Computed values

monoclinic BiPSe4 (C2/c) by r2SCAN+rVV10 shifted to the HSE06 gap => n_∞ 2.96, optical dielectric constant 8.75, index of refraction at 589 nm 3.45, optical birefringence (λ → ∞) 0.587, optical birefringence at 589 nm 0.777, photon energy hν at the 1 per micron onset of direct absorption 1.57 eV
monoclinic C13H9NO2 (P21) by r2SCAN+rVV10 shifted to the HSE06 gap => n_∞ 1.95, optical dielectric constant 3.81, index of refraction at 589 nm 2.09, optical birefringence (λ → ∞) 0.355, optical birefringence at 589 nm 0.485, V_d 7.5
monoclinic Y3ONSe2 (C2/m) by r2SCAN shifted to the HSE06 gap => n_∞ 2.40, optical dielectric constant 5.77, index of refraction at 589 nm 2.53, optical birefringence (λ → ∞) 0.051, optical birefringence at 589 nm 0.071, V_d 14
SrGeOS2 (P212121) by r2SCAN shifted to the HSE06 gap => n_∞ 2.00, optical dielectric constant 4.00, index of refraction at 589 nm 2.06, optical birefringence (λ → ∞) 0.121, optical birefringence at 589 nm 0.136, V_d 24
monoclinic TlGeBr2Cl (Cm) by r2SCAN+rVV10 shifted to the HSE06 gap => n_∞ 2.38, optical dielectric constant 5.69, index of refraction at 589 nm 2.64, optical birefringence (λ → ∞) 0.304, optical birefringence at 589 nm 0.380, photon energy hν at the 1 per micron onset of direct absorption 1.44 eV
Rb3Ag2F9 (P-3m1) by r2SCAN shifted to the HSE06 gap => n_∞ 1.96, optical dielectric constant 3.83, index of refraction at 589 nm 2.26, optical birefringence (λ → ∞) 0.029, optical birefringence at 589 nm 0.076, V_d 2.8
monoclinic Li4TlSbO6 (C2) by r2SCAN shifted to the HSE06 gap => n_∞ 1.91, optical dielectric constant 3.64, index of refraction at 589 nm 1.95, optical birefringence (λ → ∞) 0.062, optical birefringence at 589 nm 0.067, V_d 29
monoclinic CaTe3O8 (C2/c) by r2SCAN shifted to the HSE06 gap => n_∞ 2.10, optical dielectric constant 4.42, index of refraction at 589 nm 2.17, optical birefringence (λ → ∞) 0.159, optical birefringence at 589 nm 0.184, V_d 22; vs measured: refractive index = 2.095 (carlfriesite, single crystal, at 589 nm), size of the birefringence = 0.208 (at 589 nm, difference of the sodium-light indices of Williams and Gaines)
monoclinic Fe2VCl8 (iron vanadium chloride) (C2/m) by r2SCAN+U+rVV10 shifted to the HSE06 gap => n_∞ 2.00, optical dielectric constant 3.99, index of refraction at 589 nm 2.58, optical birefringence (λ → ∞) 0.357, optical birefringence at 589 nm 1.435, photon energy hν at the 1 per micron onset of direct absorption 2.17 eV
monoclinic SrGeSe3 (P21/c) by r2SCAN+rVV10 shifted to the HSE06 gap => n_∞ 2.88, optical dielectric constant 8.29, index of refraction at 589 nm 3.41, optical birefringence (λ → ∞) 1.120, optical birefringence at 589 nm 1.962, photon energy hν at the 1 per micron onset of direct absorption 1.60 eV
CsCu3TiS4 (P21/m) by r2SCAN shifted to the HSE06 gap => n_∞ 2.42, optical dielectric constant 5.84, index of refraction at 589 nm 2.64, optical birefringence (λ → ∞) 0.259, optical birefringence at 589 nm 0.369, V_d 6.7
monoclinic Al2VCl8 (aluminum vanadium chloride) (C2/c) by r2SCAN+U+rVV10 shifted to the HSE06 gap => n_∞ 1.70, optical dielectric constant 2.88, index of refraction at 589 nm 1.72, optical birefringence (λ → ∞) 0.027, optical birefringence at 589 nm 0.030, V_d 49
orthorhombic CaSnS2 (calcium tin sulfide) (Pmn21) by r2SCAN shifted to the HSE06 gap => n_∞ 3.28, optical dielectric constant 10.7, index of refraction at 589 nm 3.80, optical birefringence (λ → ∞) 0.828, optical birefringence at 589 nm 1.198, photon energy hν at the 1 per micron onset of direct absorption 0.98 eV
monoclinic KYCuBr5 (potassium yttrium copper bromide) (C2/c) by r2SCAN+rVV10 shifted to the HSE06 gap => n_∞ 1.84, optical dielectric constant 3.37, index of refraction at 589 nm 1.89, optical birefringence (λ → ∞) 0.040, optical birefringence at 589 nm 0.053, V_d 22
monoclinic C2H8Br3CdN (P21/c) by r2SCAN+rVV10 shifted to the HSE06 gap => n_∞ 1.78, optical dielectric constant 3.18, index of refraction at 589 nm 1.82, optical birefringence (λ → ∞) 0.042, optical birefringence at 589 nm 0.046, V_d 31
SrTe3O8 (P42/m) by r2SCAN shifted to the HSE06 gap => n_∞ 2.14, optical dielectric constant 4.58, index of refraction at 589 nm 2.21, optical birefringence (λ → ∞) 0.187, optical birefringence at 589 nm 0.229, V_d 21
orthorhombic InOCl (Pmmn) by r2SCAN+rVV10 shifted to the HSE06 gap => n_∞ 1.85, optical dielectric constant 3.44, index of refraction at 589 nm 1.89, optical birefringence (λ → ∞) 0.099, optical birefringence at 589 nm 0.105, V_d 33
tetragonal HoAgTe2 (holmium silver telluride) (P-421m) by r2SCAN+rVV10 shifted to the HSE06 gap => n_∞ 3.08, optical dielectric constant 9.52, index of refraction at 589 nm 3.75, optical birefringence (λ → ∞) 0.088, optical birefringence at 589 nm 0.068, photon energy hν at the 1 per micron onset of direct absorption 1.93 eV
rhombohedral Hg2Pt3O8 (mercury platinum oxide) (R-3m) by r2SCAN shifted to the HSE06 gap => n_∞ 2.52, optical dielectric constant 6.37, index of refraction at 589 nm 2.70, optical birefringence (λ → ∞) 0.071, optical birefringence at 589 nm 0.031, photon energy hν at the 1 per micron onset of direct absorption 2.86 eV
NaLiBa2H6 (Fm-3m) by r2SCAN shifted to the HSE06 gap => n_∞ 2.02, optical dielectric constant 4.08, index of refraction at 589 nm 2.11, V_d 15, photon energy hν at the 1 per micron onset of direct absorption 3.54 eV, calculated offset of the absorption onset above the band gap 0.39 eV
Cd2TeSe (P3m1) by r2SCAN+rVV10 shifted to the HSE06 gap => n_∞ 2.59, optical dielectric constant 6.71, index of refraction at 589 nm 2.75, optical birefringence (λ → ∞) 0.029, optical birefringence at 589 nm 0.061, photon energy hν at the 1 per micron onset of direct absorption 1.17 eV
PbHS (P21/c) by r2SCAN+rVV10 shifted to the HSE06 gap => n_∞ 2.76, optical dielectric constant 7.63, index of refraction at 589 nm 3.20, optical birefringence (λ → ∞) 0.556, optical birefringence at 589 nm 0.946, photon energy hν at the 1 per micron onset of direct absorption 2.42 eV
SrSnTeSe (Pmm2) by r2SCAN+rVV10 shifted to the HSE06 gap => n_∞ 3.53, optical dielectric constant 12.5, optical birefringence (λ → ∞) 1.248, optical birefringence at 589 nm 0.283, photon energy hν at the 1 per micron onset of direct absorption 0.91 eV, calculated offset of the absorption onset above the band gap 0.22 eV
triclinic C18H12FNO3 (P-1) by r2SCAN+rVV10 shifted to the HSE06 gap => n_∞ 1.89, optical dielectric constant 3.57, index of refraction at 589 nm 1.99, optical birefringence (λ → ∞) 0.357, optical birefringence at 589 nm 0.467, photon energy hν at the 1 per micron onset of direct absorption 2.78 eV